Crystal	Symmetry	System	Method	Remark	Result	experiment
rhombohedral GaMgO4Sc	#160	(11-20) facet, 4.9 Å slab	LDA	-	ionization energy 5.9 eV	-
hexagonal TaP (tantalum phosphide)	#187	-	GGA-PBEsol	-	volume 15 Å^3/atom	-
trigonal Ge11Pb	#156	-	r²SCAN	doubtful	density of states N(E) averaged over approximately E_F ± 0.4 eV 0.083 states/eV per atom	-
tetragonal CdMgS2	#123	(110) facet, 10.6 Å slab	GGA-PBEsol	-	surface formation energy 0.4 J/m2	-
orthorhombic zinc germanium nitride	#33	(100) facet, 8.2 Å slab	HSE06@PBE	-	ionization energy 6.4 eV	-
trigonal Mo3SeTe7W	#156	point defect W(Mo)× (site 3 of 3), vs. pure elements, 36 atoms/cell	LDA	doubtful: it includes the strain energy of another functional's geometry	E_form 0.5 eV	-
epsilon-gallium telluride	-	2D sheet, 3L	PBE+D3(BJ)	-	ionization energy 4.7 eV	GaTe (C2/m): ionisation energy 4.95 eV
Hf2Ti2NbC3N2	Imm2	-	SevenNet-0 (machine-learned potential)	-	volume 11 Å^3/atom	-
orthorhombic Cs3F2H	#71	-	LDA	-	G_Hill 11.50 GPa; Young's modulus (Voigt–Reuss–Hill average) 29.94 GPa; Voigt-Reuss-Hill Poisson ratio ν_VRH 0.302; isotropic aggregate V_P 2.921 km s⁻¹; polycrystalline transverse sound velocity 1.556 km s⁻¹	-
cubic niobium-tin	-	point defect In(Sn), 1 of 8 replaced	GGA-PBEsol	-	density of states N(E) averaged over approximately E_F ± 0.4 eV 1.182 states/eV per atom	-
rhombohedral CIn2Te	#160	(11-20) facet, 4.0 Å slab	PBE+D3(BJ)	-	electron affinity (EA) 4.0 eV	-
ThGaSi	I-4m2	neutral Si-on-Ga antisite, 30-atom cell	r2SCAN+D3(BJ)	-	density of states N(E) averaged over approximately E_F ± 0.4 eV 0.604 states/eV per atom	-
Mg3ZnCdO5	P2/m	-	HSE	-	calculated band gap E_g 3.6 eV	-
orthorhombic NiAl (nickel monoaluminide)	#59	(001) facet, 10.2 Å slab	r²SCAN	-	work function Φ 3.9 eV	NiAl (Pm-3m): work function 4.8 eV (single crystal, (110) face)
rhombohedral SSeZn2	#160	point defect Mg(Zn) (next to 3 S and 1 Se), 1 of 14 replaced	r²SCAN	-	unit-cell parameter a 3.923 Å; length of lattice vector c 19.22 Å; average of the 4 shortest interatomic distances from the doping site 2.483 Å; relative variation of the volume per atom 1.082 %	-
monoclinic Hf2O8SiSn	#6	-	SCAN	-	calculated band gap E_g 3.4 eV	-
tetragonal BrClNa2	#123	-	GGA-PBEsol	-	volume 24 Å^3/atom	-
CsRbSnCl6	F-43m	-	TPSS	doubtful: it includes the strain energy of another functional's geometry	formation enthalpy -1.6 eV atom⁻¹	-
orthorhombic CrO4Ti	#31	(100) facet, 7.3 Å slab	r²SCAN	-	maximum local spin moment 2.154 Bohr magnetons	-
Mn3Sn	P63/mmc	-	GGA-PBEsol	-	total magnetic moment per atom 1.3 μ_B/atom	-
rhombohedral NiSi4Ti	#166	-	GGA-PBEsol	-	unit-cell parameter a 3.642 Å; length of lattice vector c 22.65 Å; ρ 4.191 g/cm3; mean distance to the closest neighbouring atom 2.354 Å; shortest interatomic contact 2.285 Å	-
cubic Ga3InSb4	#215	-	LDA	-	E_mix (ref. InSb and GaSb, both F-43m) 12.06 meV atom⁻¹	-
orthorhombic HfN3TiZr	#44	(010) facet, 4.4 Å slab	GGA-PBE	-	density of states N(E) averaged over approximately E_F ± 0.2 eV 0.465 states/eV per atom	-
C49 HfSi2	Cmcm	(001) surface, 7.3 Å film	r²SCAN	-	work function Φ 4.3 eV	HfSi2 (Cmcm): work function 4.51 eV (298 K)
β-silver telluride	#14	-	PET-MAD-S 1.6 (machine-learned potential)	-	volume 23 Å^3/atom	volume 22.61 Å³/atom (diffraction)
trigonal Al3CoCu	#156	-	GGA-PBEsol	-	volume 14 Å^3/atom	-
monoclinic GeRu2Si	#4	-	GGA-PBEsol	doubtful: the gap is so narrow that the bands may be crossed or inverted	calculated minimum direct band gap 0.273 eV	RuSi0.5Ge0.5 (alloy, P213): band gap 0.2 eV (electrical transport)
cubic zinc telluride	-	(110) facet, 4.2 Å slab	HSE	-	calculated minimum direct band gap 3.331 eV	bulk ZnTe (F-43m): band gap 2.26 eV (bulk)
cubic C4Si3Ta	#215	-	MACE-MPA-0 (machine-learned potential)	-	volume 11 Å^3/atom	-
monoclinic AsMn2PS6	#8	-	r²SCAN	-	maximum local spin moment 3.804 Bohr magnetons	-
trigonal Al2In3N6Sc	#157	point defect Mg(In), 1 of 9 replaced	r²SCAN	-	ΔE_sub -0.1 eV	-
GaAl2P3	I-4m2	(100) surface, 3.9 Å film	HSE06@PBE	-	ionization energy 6.4 eV	-